Computed values

When the (110) surface of chalcopyrite AgGaS2 (I-42d) (4.0 Å film) is calculated with PBEsol, the valence band maximum below the vacuum level is 6.3 eV. When Al₂AsSb(100) surface (P-4m2) (14.8 Å thin film) is calculated with PBE, the valence band maximum below the vacuum level is 4.9 eV. When a sheet of Al2BN3 is calculated with PBE, the valence band maximum below the vacuum level is 5.3 eV. We ran MS2 on the (110) face of CuAlTe₂ (copper aluminium ditelluride) (I-42d) (10.8 Å thin film) and found that its valence band maximum below the vacuum level is 5.2 eV. When Hg₂Mg₃S₄Se(11-20) surface (R3m) (8.2 Å thin film) is calculated with RPBE, the valence band maximum below the vacuum level is 5.6 eV. When a nanosheet of As₂Se₃ (diarsenic triselenide) (C2/m) (1-layer) is calculated with LDA, the valence band maximum below the vacuum level is 5.4 eV. When the (100) surface of Ga2AlSb3 (Imm2) (8.7 Å film) is calculated with TPSS, the valence band maximum below the vacuum level is 4.7 eV. We ran PBEsol on the (010) surface of In2GaAl3P3As3 (Cm) (12.1 Å film) and found that its valence band maximum below the vacuum level is 5.3 eV. When a sheet of Bi2Sb2Se3Te3 (Pm) (2 layers) is calculated with HSE06+D3(BJ) (remark: doubtful), the valence band maximum below the vacuum level is 5.2 eV. When the (001) face of HfZrO₄ (hafnium zirconate) (P-42₁m) (6.4 Å thin film) is calculated with PBE, the valence band maximum below the vacuum level is 6.3 eV. When MgHgSeTe(11-20) surface (R3m) (6.7 Å thin film) is calculated with PBE, the valence band maximum below the vacuum level is 5.4 eV. When the (001) face of ZnSnO₃ (zinc tin trioxide) (C2/m) (5.9 Å thin film) is calculated with PBEsol, the valence band maximum below the vacuum level is 7.6 eV. We ran vdW-DF2 on the (010) face of Pb₂O₃ (dilead trioxide) (Cmcm) (11.1 Å thin film) and found that its valence band maximum below the vacuum level is 5.3 eV. We ran HSE06 on the (010) surface of TaVO5 (P21/m) (7.4 Å film) and found that its valence band maximum below the vacuum level is 7.7 eV. When the (11-20) surface of Y2CH2 (P-3m1) (7.3 Å film) is calculated with revPBE, the valence band maximum below the vacuum level is 2.2 eV. When a nanosheet of orthorhombic germanium(II) sulfide (Pnma) (layer count 4) is calculated with HSE06, the valence band maximum below the vacuum level is 5.4 eV. When GeS (orthorhombic (GeS-type, Pnma)) is measured, the ionisation energy is 5.7 eV (photoemission).